## tetragonal SrZnGaN (space group #129)
DFT-r2SCAN results
e-ph resistivity at 300 K (I ∥ ab): 11.32 uOhm cm
phonon-limited resistivity along the c axis at 300 K: 84.44 uOhm cm
EPC constant λ: 0.414
electron mean free path at 300 K: 10.14 nm

## antifluorite lithium telluride (space group #225), -1% isotropic strain within the (001) plane
DFT-r2SCAN results
energy relative to the unstrained structure: 0.797 meV per atom
mean in-plane normal stress in the tension-positive convention: -0.561 GPa

## BeZn2Te3 (space group P3m1), at 1 GPa
CHGNet 0.3.0 (machine-learned potential) results
average volume per atom: 26.2 Å³/atom

## cubic Sr2AlAsO6 (space group #225), uniaxially strained by +2% along [111]
DFT-PBEsol results
energy relative to the unstrained structure: 4.575 meV per atom
uniaxial stress σ (positive in tension): 7.016 GPa

## cubic MgSnNi2 (space group #225)
DFT-PBEsol results
electron-phonon resistivity at 300 K: 8.2 uOhm cm

## hexagonal ZrNbAl4 (space group #191)
DFT-HSE06 results
remark: doubtful: the cell and its end members may not have kept one structure
ΔE_mix vs. P6/mmm NbAl2 and P6/mmm ZrAl2: 48.75 meV per atom

## tetragonal Rb5AgO2Te (space group #123)
SevenNet-l3i5 (machine-learned potential) results
formation energy from the elements: -0.99 eV atom⁻¹

## trigonal BaSrSeSO8 (space group #156)
mTASK results
calculated minimum direct band gap: 6.530 eV

## tetragonal GaBP2 (space group #115), uniaxially strained by +1% along [001]
DFT-r2SCAN results
lowest optical phonon frequency at Γ (imaginary shown as negative): 182.2 cm⁻¹
average κ_L at 300 K: 78.52 W m⁻¹ K⁻¹
basal-plane (⊥ c) lattice thermal conductivity at T = 300 K: 85.93 W m⁻¹ K⁻¹
c-axis phonon thermal conductivity κ_ph at T = 300 K: 63.69 W m⁻¹ K⁻¹
isotropic average of the lattice thermal conductivity tensor at 300 K in the absence of isotopic disorder: 85.35 W m⁻¹ K⁻¹

## beta-cuprous mercuric iodide (space group #121), +3% strain along [001], no Poisson relaxation
GFN1-xTB (tight binding) results
remark: without LO-TO splitting
top zone-centre optical mode: 178 cm⁻¹

## orthorhombic LaYSe3 (space group #43)
PET-OMAD-S (machine-learned potential) results
bulk modulus: 35 GPa

## tetragonal VNiGa (space group #107)
DFT-r2SCAN results
calculated energy gap: 0.00 eV

## orthorhombic MnCo (space group #51), under 8 GPa pressure
DFT-r2SCAN results
lattice constant a: 3.861 angstrom
length of lattice vector b: 2.393 angstrom
lattice parameter c: 4.251 angstrom
D_calc: 9.631 g/cm³
mean distance to the closest neighbouring atom: 2.374 angstrom
minimum first-shell distance around Mn: 2.373 angstrom

## Ga2AlAsSb2 (space group P3m1), +1.5% uniaxial strain along [0001]
DFT-r2SCAN results
density of states N(E) averaged over approximately E_F ± 0.2 eV: 0.019 states/eV per atom
energy relative to the unstrained structure: 2.081 meV per atom
uniaxial stress σ (positive in tension): 1.643 GPa

## cubic TiNi2In (space group #225)
AM05 results
formation energy from the elements: -0.39 eV atom⁻¹
expt.: formation enthalpy = -114 kJ/mol (298 K, direct reaction calorimetry)

## beta-cristobalite SiO2 (space group I-42d), -0.8% biaxial strain in the (001) plane
DFT-HSE06 results
calculated energy gap: 7.64 eV
expt.: unstrained SiO2 (amorphous, fused silica): band gap = 9.0 eV (298 K)

## rhombohedral SrMgS2O8 (space group #148), lattice fixed to that of BaMgS2O8
evGW0@r2SCAN results
calculated minimum direct band gap: 9.244 eV

## rhombohedral Fe3Mo3Ge2 (space group #155)
r2SCAN+rVV10 results
net magnetization: 0.88 μB/atom

## orthorhombic TaNb2N3 (space group #38)
DFT-HSE06 results
density of states N(E) averaged over approximately E_F ± 0.2 eV: 0.026 states/eV per atom

## rhombohedral AgBiSTe (space group #160)
DSH results
calculated minimum direct band gap: 1.568 eV

## rock-salt strontia (space group #225), uniaxially strained by +0.5% along [110]
DD-PBE0 results
calculated energy gap: 5.54 eV
expt.: unstrained SrO (Fm-3m): band gap = 5.77 eV

## monoclinic CaCu2Sn2 (space group #12)
BLYP results
average volume per atom: 23.2 Å³/atom

## orthorhombic AuCuGaAl (space group #67)
vdW-DF3-opt1 results
remark: doubtful: it includes the strain energy of another functional's geometry
formation energy from the elements: -0.14 eV atom⁻¹

## cubic Nb6RhNi (space group #200)
DFT-r2SCAN results
lattice constant a: 5.110 angstrom
D_calc: 8.947 g/cm³
mean distance to the closest neighbouring atom: 2.625 angstrom